Task: estimate the PBEsol+D3 result for a 2D sheet of epsilon-gallium telluride (1L).
Answer: electron affinity 3.65 eV

Task: estimate the DFT (LDA) result for a 2D sheet of 1T-platinum diselenide in P-3m1 (2-layer stack).
Answer: ionization energy 5.06 eV

Task: estimate the PET-OMat-S (machine-learned potential) result for a (11-20)-oriented surface of NiAl7 in P-6m2 (5.7 Å thick film).
Answer: surface energy 1.01 J/m2

Task: estimate the DFT-PBE result for the (100) surface of D022 TaPd3 in I4/mmm (7.9 Å film).
Answer: density of states within about 0.2 eV of the Fermi level 0.840 states/eV per atom

Task: estimate the DFT-r2SCAN result for a Bi-for-Si substitution (site 2 of 2) in lanthanum disilicate in P21/m (with 25% bismuth).
Answer: lattice constant a 5.193 Å, lattice constant b 8.905 Å, lattice constant c 7.599 Å, mean distance from the doped site to its 4 nearest neighbours 2.094 Å and change in volume per atom 3.542 %

Task: estimate the DFT-PBEsol result for a (11-20)-oriented surface of PtSTe in P3m1 (9.6 Å thick film).
Answer: surface energy 1.02 J/m2

Task: estimate the DFT-PBEsol result for a (010)-oriented surface of HfZrH4 in C2/m (7.0 Å thick film).
Answer: surface energy 2.14 J/m2

Task: estimate the DFT-PBE result for a (010)-oriented surface of CdHg2ZnS4 in Cm (8.2 Å thick film).
Answer: calculated band gap 1.23 eV

Task: estimate the DFT (LDA) result for a (100)-oriented surface of Zn5S3SeTe in Imm2 (5.9 Å thick film).
Answer: calculated smallest direct gap 1.422 eV

Task: estimate the DFT-PBE result for a (010)-oriented surface of Ge5SSeTe3 in Cm (4.1 Å thick film).
Answer: calculated band gap 0.89 eV

Q: What does PET-OMAD-S (machine-learned potential) give for Ti2WSi5Ge in C2?
A: The shear modulus (Hill average) is 113.9 GPa, the Young's modulus (Hill average) is 275.8 GPa, the highest zone-centre vibration of the computed cell is 397.0 cm⁻¹, the energy of mixing from Ti2WGe6 and Ti2WSi6 in the C222 structure is 14.76 meV/atom, the Poisson's ratio (Hill average) is 0.210 and the longitudinal speed of sound in a polycrystal is 6.881 km/s.

Q: What does DFT-PBE give for the (11-20) surface of Ga4AlSb5 in R3m (8.7 Å film) (remark: doubtful: it includes the strain energy of another functional's geometry)?
A: The surface energy is 0.44 J/m2.

Task: estimate the DFT (LDA) result for a (010)-oriented surface of Ge2SiN4 in P21/m (6.0 Å thick film).
Answer: ionization energy 6.45 eV

Task: estimate the DFT-HSE06 result for As substituting for S (site 2 of 4) in HfSn3S8 in P2/m (6.25% As) (remark: doubtful: the moment doesn't fit the electron count, so bands are partly filled on this k-mesh).
Answer: calculated gap between filled and empty levels 0.000 eV, net spin moment of the cell 1.24 μB and largest spin moment on one atom 0.362 μB

Q: What does PBE+D3(BJ) give for the (11-20) surface of CuPt-ordered GaAlAs2 in R3m (18.0 Å film)?
A: The ionization energy is 5.10 eV.

Task: estimate the DFT-PBEsol result for a (001)-oriented surface of rock-salt lithium chloride in Fm-3m (12.8 Å thick film).
Answer: surface energy 0.17 J/m2

Q: What does DFT-r2SCAN give for a 2D sheet of ZnTiAs2S8 in C2 (1L)?
A: The electron affinity is 5.51 eV.

Task: estimate the DFT-PBE result for a Nb-for-Hf substitution in HfTiSi4 in P-1 (1 of 6 replaced).
Answer: lattice constant a 3.612 Å, lattice constant b 7.238 Å, lattice constant c 7.245 Å, mean distance from the doped site to its 10 nearest neighbours 2.729 Å and change in volume per atom -0.859 %

Task: estimate the PBE+D3(BJ) result for a 2D sheet of rhombohedral tungsten disulfide (2-layer stack).
Answer: cleavage energy 0.58 J/m2

Task: estimate the DFT-PBEsol result for a (11-20)-oriented surface of NiAg in P-6m2 (8.1 Å thick film).
Answer: calculated band gap 0.00 eV

Task: estimate the DFT-PBE result for the (100) surface of InGaPAs in Pmn21 (6.2 Å film).
Answer: electron affinity 4.54 eV

Task: estimate the DFT-r2SCAN result for a neutral N-on-Ge antisite defect in Ge3Si3N8 in P-6 (28-atom simulation cell).
Answer: mean outward shift of the defect site's first shell of neighbours -0.185 Å and largest shift of a host atom 0.340 Å

Q: What does DFT (LDA) give for the (10-10) surface of Ti3CN2 in P-3m1 (7.8 Å film)?
A: The work function is 4.08 eV.

Task: estimate the DFT-r2SCAN result for Janus SnSSe (with +0.8% equibiaxial strain applied parallel to (0001)).
Answer: calculated widest gap near the Fermi level 0.973 eV and calculated gap between filled and empty levels 0.973 eV
In experiments on SnSSe (alloy, P-3m1), the band gap is 1.59 eV (nanostructure, diffuse reflectance).

Q: What does DFT-PBE give for YSc2In2N5 in Imm2?
A: The mean distance from Y to its 6 nearest neighbours is 2.381 Å.

Task: estimate the DFT-PBE result for an Al-for-Si substitution in PbSiC2 in P-4m2 (1 of 8 replaced).
Answer: lattice constant a 3.399 Å, lattice constant c 4.936 Å, mean distance from the doped site to its 4 nearest neighbours 2.062 Å and change in volume per atom 1.201 %

Q: What does PET-OMat-S (machine-learned potential) give for Si3C5 in P-43m?
A: The shear modulus (Hill average) is 204.8 GPa, the Young's modulus (Hill average) is 472.8 GPa, the energy of mixing from Si and C in the Fd-3m structure is 151.0 meV/atom, the Poisson's ratio (Hill average) is 0.154, the Vickers hardness (empirical estimate) is 30.93 GPa and the longitudinal speed of sound in a polycrystal is 12.45 km/s.

Q: What does DFT-PBEsol give for a neutral Ti-on-Hf antisite defect (site 1 of 2) in Hf3ZrTi2N6 in P-1 (24-atom cell, chemical potentials of the pure elements)?
A: The defect formation energy is 0.06 eV.

Task: estimate the DFT (LDA) result for a 2D sheet of Sb4S3Te3 in Cm (2-layer stack) (remark: doubtful).
Answer: ionization energy 5.91 eV

Task: estimate the DFT-PBEsol result for a neutral H interstitial defect in HfZr2TiO8 in Pm (24-atom simulation cell).
Answer: calculated gap between filled and empty levels 0.961 eV

Q: What does DFT-PBEsol give for a (010)-oriented surface of CoNiSi2 in Pmc21 (17.3 Å thick film)?
A: The work function is 4.25 eV.

Q: What does DFT-PBEsol give for a Si-for-P substitution in a sheet of MnPTe3 (1 of 6 replaced)?
A: The density of states within about 0.4 eV of the Fermi level is 0.457 states/eV per atom, the spin polarisation near the Fermi level is 42.32 %, the net spin moment of the cell is 25.22 μB and the largest spin moment on one atom is 3.854 μB.